Compound, Symmetry, Theory, Remark, Cell volume per atom [Å³ per atom], measured
C2HfTi2, No. 166, SevenNet-l3i5 (machine-learned potential), -, 13.4, -
Li12As2BiP, Imm2, r2SCAN meta-GGA, -, 16.7, -
CaO8SrW2, No. 3, r2SCAN meta-GGA, -, 13.4, -
BaEr2NiO5, Immm, r2SCAN meta-GGA, -, 13.5, volume = 13.45 Å³/atom (diffraction)
AlRe8TiZr2, No. 156, DFT (PBEsol), -, 16.4, -
AuKS2, No. 127, HSE06 hybrid DFT, -, 25.5, -
OPoTh, No. 129, r²SCAN+D3(BJ), -, 25.0, -
Al2Ga3Y, No. 164, DFT (PBEsol), -, 18.2, -
AlTa3, No. 63, EAM (force field), doubtful: it relaxed to a cell whose proportions differ from the given one's by over 8%, 18.3, -
RbAg3Se2, C2/m, PET-OMat-S (machine-learned potential), -, 25.9, volume = 24.75 Å³/atom (diffraction)
Cd4Se5Sn, No. 139, r2SCAN meta-GGA, -, 23.8, -
KSbZn, No. 194, r2SCAN meta-GGA, -, 31.2, volume = 31.24 Å³/atom (diffraction)
Pt3S8Sn, No. 10, HSE06+D3, -, 20.1, -
Ba2Br3I3Pb, No. 189, AM05, -, 35.1, -
ClSbSe, No. 11, rVV10, -, 28.9, -
BaCu2Sr3, No. 12, PET-OMat-S (machine-learned potential), -, 39.1, -
Ag3Cu5Fr6Rb2, No. 69, DFT (PBEsol), -, 37.5, -
Sn6Se11S, Cm, r²SCAN+D3(BJ), -, 26.0, -
GaO3V, No. 63, DFT (PBEsol), not the ground state, 10.0, -
Al6Fe5Mn, No. 65, SevenNet-0 (machine-learned potential), -, 12.0, -
Zr8C2SO, C2/m, r2SCAN meta-GGA, -, 17.8, -
NbAl2, P2/m, DFT (PBEsol), -, 15.9, -
LiCdTi2Al2Ga2, Fmm2, r2SCAN meta-GGA, -, 16.0, -
AgAlSiSe4, I-4, HSE06 hybrid DFT, -, 24.9, -
CuPbY, No. 186, PET-OMAD-S (machine-learned potential), -, 21.7, -
CoMg4, No. 221, mBEEF, -, 21.6, -
pyroxene CaGe2O6Zn, -, rigid-ion Morse (force field), -, 12.4, "volume = 12.01 Å³/atom (298 K, diffraction)"
CoGeLaN, No. 129, r²SCAN+rVV10, -, 15.7, -
Al4AsGa8PSb10, No. 8, PET-OMAD-S (machine-learned potential), -, 27.5, -
Fe2SnU2, No. 127, DFT (PBEsol), -, 17.1, volume = 18.34 Å³/atom (diffraction)
MoNNb, No. 156, DFT (PBEsol), -, 12.7, -
Cl6IrNaRb2, No. 164, DFT (PBEsol), -, 28.3, -